First-principles data

Within r²SCAN+rVV10, half-Heusler TaIrSn is found to have a mean atomic volume of 19.7 Å^3/atom.
BaCuFeS3 (C2221) was studied in DFT (r2SCAN), where its mean atomic volume equals 22.2 Å^3/atom.
ScAg2Si2 (I4/mmm) (spin-restricted) was studied in DFT (r2SCAN), where its mean atomic volume equals 17.4 Å^3/atom.
MgSn2F6 (P21/c) was studied in DFT (r2SCAN), where its mean atomic volume equals 18.6 Å^3/atom.
Within DFT-PBE, ScSBr (Pmmn) is found to have a mean atomic volume of 29.9 Å^3/atom.
Within DFT (r2SCAN), Na3AuO2 (C2/m) is found to have a mean atomic volume of 18.2 Å^3/atom. Measurements on Na3AuO2 (P42/mnm) find a volume of 17.97 Å³/atom (diffraction).
Cs2TlYI6 (Fm-3m) was studied in DFT (r2SCAN), where its mean atomic volume equals 51.5 Å^3/atom.
Within DFT (r2SCAN), Li3Ti2VO6 (C2/m) is found to have a mean atomic volume of 9.0 Å^3/atom.
Within DFT-PBE, GeSi2Se4S2 (Fdd2) is found to have a mean atomic volume of 31.2 Å^3/atom.
Within DFT (r2SCAN), LaBe2H7 (C2/m) is found to have a mean atomic volume of 8.7 Å^3/atom.
Within DFT-PBE, Sr4V3O9 (Immm) is found to have a mean atomic volume of 13.1 Å^3/atom.
SrBe2Ge2O7 (Pmn21) was studied in DFT (r2SCAN), where its mean atomic volume equals 11.4 Å^3/atom.
Within r²SCAN+U, Ni2F7 (Cm) is found to have a mean atomic volume of 12.3 Å^3/atom.
Within DFT (r2SCAN), TaReB2 (Amm2) is found to have a mean atomic volume of 10.5 Å^3/atom.
Within vdW-DF3-opt2, SrI2 (Pnnm) is found to have a mean atomic volume of 45.5 Å^3/atom. When SrI2 (Pbca) is measured, the volume is 41.45 Å³/atom (diffraction).
Within DFT (r2SCAN), VCoRhSi (F-43m) is found to have a mean atomic volume of 12.4 Å^3/atom.
Within DFT (r2SCAN), SrCu2Pb2 (P4/nmm) is found to have a mean atomic volume of 23.8 Å^3/atom.
Within DFT (r2SCAN), Rb2NaMnF6 (I4/mmm) is found to have a mean atomic volume of 15.0 Å^3/atom. Experiment gives it a volume of 15.15 Å³/atom (diffraction).
KTlPbBr4 (Imma) was studied in DFT (r2SCAN), where its mean atomic volume equals 41.8 Å^3/atom.
Within r²SCAN+rVV10, Cs2NaH (R-3m) is found to have a mean atomic volume of 48.2 Å^3/atom.
Mg6O5(OH)2 (R-3m) was studied in r²SCAN+rVV10, where its mean atomic volume equals 8.7 Å^3/atom.
Within DFT (r2SCAN), lithium tetraborate (C2) is found to have a mean atomic volume of 7.2 Å^3/atom. Measurements on Li2B4O7 (I41cd) find a volume of 8.89 Å³/atom (diffraction).
ordered SmMg3.25Cd0.75Ni (Immm) was studied in DFT (r2SCAN), where its mean atomic volume equals 21.4 Å^3/atom.
Within DFT (r2SCAN), vanadyl phosphate (P4/n) is found to have a mean atomic volume of 11.4 Å^3/atom. Measurements on VO(PO4) (Pnma) find a volume of 11.87 Å³/atom (diffraction).
Within r²SCAN+rVV10, BaZnAl (Pnma) is found to have a mean atomic volume of 25.6 Å^3/atom.
inverse perovskite Lu3InN was studied in DFT (r2SCAN), where its mean atomic volume equals 20.2 Å^3/atom. Experiment gives it a volume of 20.39 Å³/atom (diffraction).
Within DFT (r2SCAN), RbLi3BeO3 (Cmmm) is found to have a mean atomic volume of 10.5 Å^3/atom.
RhTeCl (P63mc) was studied in r²SCAN+D4, where its mean atomic volume equals 23.4 Å^3/atom.
TiFe4P2 (P42/mnm) was studied in DFT (r2SCAN), where its mean atomic volume equals 12.3 Å^3/atom.
Within DFT (r2SCAN), Li11N4 (Pm) is found to have a mean atomic volume of 8.9 Å^3/atom.
Within DFT (r2SCAN), SrPt2Zn2 (I4/mmm) (spin-restricted) is found to have a mean atomic volume of 19.7 Å^3/atom.
CeNi2Al4Ge2 (P-3m1) was studied in DFT (r2SCAN), where its mean atomic volume equals 17.3 Å^3/atom.